compound; symmetry; case; method; remark; result; experiment
CdZnGeO4; #24; V_Ge (q = 0) defect, 28-atom supercell, referenced to the pure elements; DFT (r2SCAN); -; ΔEf 10.4 eV; -
SrCu2O2; #141; Te_Cu defect, site fraction 1/12; r2SCAN+rVV10; doubtful: it includes the strain energy of another functional's geometry; ΔE_sub 0.9 eV; -
Sc4InGaN2; P-6m2; (11-20) surface, 4.8 Å film; DFT-LDA; -; workfunction 3.4 eV; -
Zr6VGa2; -; (10-10) thin film, roughly 13 angstroms thick, using the ordered phase's crystallographic axes, outermost gallium atoms replaced by aluminum; DFT-LDA; -; workfunction 4.0 eV; -
MnP-type IrSi; #62; (010) facet, 8.1 Å slab; DFT (r2SCAN); -; workfunction 5.0 eV; IrSi (Pnma): work function 5.08 eV (photoemission in UHV)
TiPd7Cu4; #164; -; DFT (r2SCAN); -; volume per atom 14 A^3/atom; -
Pt2Pd; #139; (110) facet, 7.8 Å slab; hybrid DFT (HSE06); doubtful: it includes the strain energy of another functional's geometry; γ_surf 1.8 J/m^2; -
Zr12Ir2TeSe3; #174; -; PET-OMat-S (machine-learned potential); -; bulk modulus B0 113 GPa; -
Mg3La3AuIn2; P-62m; (10-10) surface, 19.9 Å film; HSE03; -; workfunction 2.9 eV; -
FeMoO4Cl; #129; -; PBEsol+DMFT; not the ground state; "largest long-lived d-shell local moment in the paramagnetic state 4.640 Bohr magnetons; largest instantaneous d-shell magnetic moment 4.676 Bohr magnetons"; -
scheelite-type LiBiF4; -; (101) facet, 4.8 Å slab; hybrid DFT (HSE06); -; calculated lowest direct bandgap 6.582 eV; -
Ag5Sn; C2/m; -; DFT (r2SCAN); -; shortest interatomic distance 2.938 Å; -
MgTi3O6; -; (11-20) thin film, roughly 8 angstroms thick, using the ordered phase's crystallographic axes, outermost oxygen atoms replaced by selenium; HISS; -; VBM depth below vacuum 5.9 eV; -
Zr3Ti2Ag; P4/mmm; -; DFT (r2SCAN); -; "cell parameter a 3.099 Å; c lattice constant 12.61 Å; crystal density 6.542 g/cm^3; average nearest-neighbor distance 3.012 Å; shortest interatomic distance 2.987 Å"; -
HfZr3O8; #121; Li_i (q = 0) defect, 24-atom supercell; AK13; -; "reflectance at 589 nm 13.74 %; real part of the complex refractive index at 589 nm 2.167; extinction coefficient k at 589 nm 0.137; real part of the complex refractive index at 193 nm 2.860; extinction coefficient k at 193 nm 0.817"; -
alpha-Ti3AlC2; -; Au_Al defect, doped with 25% gold; PBEsol+SOC; -; electronic density of states near the Fermi level (within about 0.4 eV) 0.382 states/eV per atom; -
YTaO4; #31; (100) facet, 5.3 Å slab; hybrid DFT (HSE06); -; calculated VBM–CBM gap 4.8 eV; YTaO4 (P2/c): optical gap 5.1 eV (at an unstated temperature, from absorption and luminescence, on a powder)
CuGaOS; P21/c; (001) surface, 14.7 Å film; hybrid DFT (HSE06); -; γ_surf 0.6 J/m^2; -
La2PtAl3; R-3m; Sn substituting for Al, 1 in 12; DFT (PBEsol); -; electronic density of states near the Fermi level (within about 0.4 eV) 0.590 states/eV per atom; -
cubic AlP; -; substitutional vanadium on the aluminum site, site fraction 1/27; PBEsol+DMFT; -; "largest long-lived d-shell local moment in the paramagnetic state 2.159 Bohr magnetons; largest instantaneous d-shell magnetic moment 2.500 Bohr magnetons"; -
WMoSe4; #160; -; PBEsol+DMFT; -; "largest long-lived d-shell local moment in the paramagnetic state 0.000 Bohr magnetons; largest instantaneous d-shell magnetic moment 1.756 Bohr magnetons"; -
Sc2ZrPd; P4/mmm; neutral Pd-on-Zr antisite, 32-atom cell, from the pure elements; hybrid DFT (HSE06); doubtful: it includes the strain energy of another functional's geometry; ΔEf -1.3 eV; -
Ca2SnSe4; #55; -; DFT (r2SCAN); -; "cell parameter a 7.448 Å; b lattice parameter 11.92 Å; c lattice constant 4.144 Å"; -
KRb3CdP2; R3m; -; DFT (r2SCAN); -; electron band mass 0.28 m₀; -